{"formula": "trigonal SnTi2O6", "sg": "P-31m", "xc": "HSE06 hybrid DFT", "calculated smallest direct gap [eV]": 4.033}
{"formula": "Tl2Pb2Se3", "sg": "C2/m", "case": "(110) surface, 8.2 Å film", "xc": "r2SCAN+SOC", "calculated smallest direct gap [eV]": 1.484}
{"formula": "monoclinic ZnSr2PAs", "sg": "P2_1/m", "xc": "HISS", "calculated smallest direct gap [eV]": 1.468, "hole effective mass (harmonic mean over directions) [m_0]": 0.245}
{"formula": "W4SnS10", "sg": "Cm", "case": "sheet, 1 layer", "xc": "HISS", "calculated smallest direct gap [eV]": 0.282}
{"formula": "PtSe2", "sg": "R-3m", "xc": "MS-PBEl", "calculated smallest direct gap [eV]": 0.997}
{"formula": "MoReS4", "sg": "Pm", "xc": "optPBE-vdW", "calculated smallest direct gap [eV]": 0.573}
{"formula": "hexagonal NaGeP", "sg": "P6_3mc", "case": "(11-20) surface, 5.4 Å film", "xc": "HSE06 hybrid DFT", "calculated smallest direct gap [eV]": 1.831}
{"formula": "Sc2Te3", "sg": "Immm", "case": "(010) surface, 17.3 Å film", "xc": "HISS", "calculated smallest direct gap [eV]": 1.308}
{"formula": "monoclinic SnCuAgTe3", "sg": "P2_1/m", "case": "(010) surface, 6.4 Å film", "xc": "HSE06 hybrid DFT", "calculated smallest direct gap [eV]": 0.454}
{"formula": "InAlAsSb", "sg": "P3m1", "case": "(11-20) surface, 8.6 Å film", "xc": "WC", "calculated smallest direct gap [eV]": 1.326}
{"formula": "K2GeF6", "sg": "Fm-3m", "case": "(110) surface, 5.8 Å film", "xc": "WC", "calculated smallest direct gap [eV]": 6.587}
{"formula": "rhombohedral ordered In0.6Al0.4Sb", "sg": "R3m", "case": "(11-20) surface, 9.0 Å film", "xc": "HSE06 hybrid DFT", "calculated smallest direct gap [eV]": 1.661}
{"formula": "CsPb2Cl5", "sg": "Immm", "case": "(100) surface, 6.5 Å film", "xc": "HSE06 hybrid DFT", "calculated smallest direct gap [eV]": 4.192}
{"formula": "GaI2", "sg": "C2", "case": "(100) surface, 20.6 Å film", "xc": "HSE12s", "calculated smallest direct gap [eV]": 3.376}
{"formula": "double perovskite ZrLa2MgO6", "case": "(010) surface, 8.6 Å film", "xc": "HSE06 hybrid DFT", "calculated smallest direct gap [eV]": 4.748}
{"formula": "monoclinic Sn3Zr2S7Se3", "sg": "Cm", "xc": "HISS", "calculated smallest direct gap [eV]": 2.089}
{"formula": "tetragonal BiSO", "sg": "I4/mmm", "xc": "HSE06 hybrid DFT", "calculated smallest direct gap [eV]": 1.715, "hole effective mass (harmonic mean over directions) [m_0]": 0.339}
{"formula": "HfPt2S3Se3", "sg": "Cm", "case": "sheet, 3 layers", "xc": "HSE03", "calculated smallest direct gap [eV]": 1.125}
{"formula": "orthorhombic CsIO3", "sg": "Pmn2_1", "case": "(100) surface, 13.1 Å film", "lab value": "bulk CsIO3 (R3m): band gap 4.2 eV (powder)", "xc": "HSE12s", "calculated smallest direct gap [eV]": 4.887}
{"formula": "tetragonal SnS", "sg": "I4/m", "case": "(110) surface, 11.8 Å film", "lab value": "bulk SnS (alpha-SnS, orthorhombic Pnma): smallest direct gap 1.3 eV (single crystal, 300 K, spectroscopic ellipsometry)", "xc": "HISS", "calculated smallest direct gap [eV]": 2.364}
{"formula": "monoclinic BiBa2SbO6", "xc": "HSE06 hybrid DFT", "calculated smallest direct gap [eV]": 4.001}
{"formula": "La3AgO6", "sg": "P2/m", "case": "(110) surface, 9.5 Å film", "xc": "HSEsol", "calculated smallest direct gap [eV]": 2.484}
{"formula": "orthorhombic Cd6SSe5", "sg": "Cmmm", "case": "(100) surface, 8.4 Å film", "xc": "HSE06 hybrid DFT", "remark": "doubtful", "calculated smallest direct gap [eV]": 0.706}
{"formula": "hexagonal ScCsS2", "sg": "P6_3/mmc", "case": "(11-20) surface, 3.8 Å film", "xc": "HISS", "calculated smallest direct gap [eV]": 4.277}
{"formula": "Rb2CaSn2Se4", "sg": "C2/m", "case": "(100) surface, 7.7 Å film", "xc": "HSE06 hybrid DFT", "calculated smallest direct gap [eV]": 2.112}
{"formula": "tetragonal Sn2PbSSe2", "sg": "I4/mmm", "case": "(110) surface, 11.8 Å film", "xc": "HSE06 hybrid DFT", "calculated smallest direct gap [eV]": 0.925}
{"formula": "monoclinic KRbSe5", "sg": "Cm", "case": "(010) surface, 8.4 Å film", "xc": "r2SCAN+D3(BJ)", "calculated smallest direct gap [eV]": 1.457}
{"formula": "rhombohedral SnCd2Pb2Se5", "sg": "R-3m", "case": "(010) surface, 8.4 Å film", "xc": "HSEsol", "calculated smallest direct gap [eV]": 1.526}
{"formula": "Sr2Cu2HfSe5", "sg": "C2/m", "case": "(010) surface, 8.0 Å film", "xc": "optPBE-vdW", "calculated smallest direct gap [eV]": 1.317}
{"formula": "hexagonal ordered SrZnGe0.5Sn0.5", "sg": "P-6m2", "case": "(11-20) surface, 4.5 Å film", "xc": "r2SCAN meta-GGA", "calculated smallest direct gap [eV]": 0.550}
{"formula": "triclinic InSeO3F", "sg": "P-1", "xc": "sX-LDA", "calculated smallest direct gap [eV]": 4.959}
{"formula": "MgPb3S4", "sg": "R-3m", "case": "(11-20) surface, 10.1 Å film", "xc": "GGA-PBEsol", "calculated smallest direct gap [eV]": 0.476}